{"compound": "monoclinic NbRh", "space_group": "P21/m, no. 11", "system": "(010) face, thickness t = 13.6 Å", "observed": "bulk NbRh (phase not stated): band gap 0 eV (a metal, no gap)", "method": "HSE", "calculated VBM–CBM gap [eV]": 0.00}
{"compound": "rhombohedral Sc2Zr3Zn2", "space_group": "R3m, no. 160", "method": "GGA-PBEsol", "calculated VBM–CBM gap [eV]": 0.00}
{"compound": "orthorhombic HfGeSi2O8", "space_group": "Cmm2, no. 35", "system": "(100) face, thickness t = 9.2 Å", "method": "HISS", "calculated VBM–CBM gap [eV]": 3.83}
{"compound": "Ruddlesden-Popper strontium orthostannate", "space_group": "I4/mmm, no. 139", "observed": "Sr2SnO4 (Cmce): optical gap 4.6 eV (roughly, at an unstated temperature, by optical absorption)", "method": "HSE", "calculated VBM–CBM gap [eV]": 4.53}